Calculated properties

When Tl2ZrS3 (P21/m) is calculated with rev-vdW-DF2, the computed VBM–CBM gap is 0.8 eV.
We ran HSEsol on Li2HgBr4 (I-4) and found that its computed VBM–CBM gap is 3.7 eV.
We ran HSE06 hybrid DFT on BeSiF6 (Imm2) and found that its computed VBM–CBM gap is 9.6 eV.
We ran r2SCAN meta-GGA on Yb2AsI (R-3m) and found that its computed VBM–CBM gap is 0.0 eV.
We ran r2SCAN meta-GGA on rubidium tetrafluoroaluminate (Pmmn) and found that its computed VBM–CBM gap is 8.2 eV.
We ran GGA-PBE on GaV4S8 (R3m) and found that its computed VBM–CBM gap is 0.2 eV. Experiment gives GaV4S8 (R3m) a band gap of 0.34 eV (rhombohedral lacunar spinel, single crystal, 10 K, infrared reflectivity).
We ran r2SCAN+U on LiMnF3 (P6322) and found that its computed VBM–CBM gap is 4.6 eV.
When BaGe2P2 (P42mc) is calculated with HSE06 hybrid DFT, the computed VBM–CBM gap is 1.2 eV.